First-principles data

## In3GaAs3Sb (Pm), -1.5% uniaxial strain parallel to [001]
PET-OMat-S (machine-learned potential) results
remark: without LO-TO splitting
highest zone-center phonon: 211 cm⁻¹

## Cu2MgSnS4 (I-4)
DFT (PBEsol) results
computed band gap: 0.3 eV
experimental value: Cu2MgSnS4 (I-4): band gap 1.55 eV (film, optical absorption)

## YAlCl6 (C2)
MACE-MPA-0+D3(BJ) (machine-learned potential) results
bulk modulus: 14 GPa

## Ruddlesden-Popper K3Zn2F7
r2SCAN+D3(BJ)-ATM results
volume: 14 Å³ per atom
experimental value: volume 14.54 Å³/atom (diffraction)

## Ca2LaSc (P4mm)
DFT (PBEsol) results
lowest optical phonon at the zone centre (negative if imaginary): 79.08 cm⁻¹

## hexagonal close-packed Ti
PBEsol+DMFT results
largest lasting moment of a d shell in the paramagnet: 0.140 μB
largest instantaneous moment of a d shell: 1.678 μB
mass enhancement of the quasiparticles: 1.206

## K6OPo2 (P-3m1)
r2SCAN meta-GGA results
lowest optical phonon at the zone centre (negative if imaginary): 45.35 cm⁻¹
mean electronic relative permittivity: 4.037
long-wavelength refractive index (mean over directions): 2.009

## LaMo2B2N (I4/mmm)
PET-OMAD-S (machine-learned potential) results
volume: 13 Å³ per atom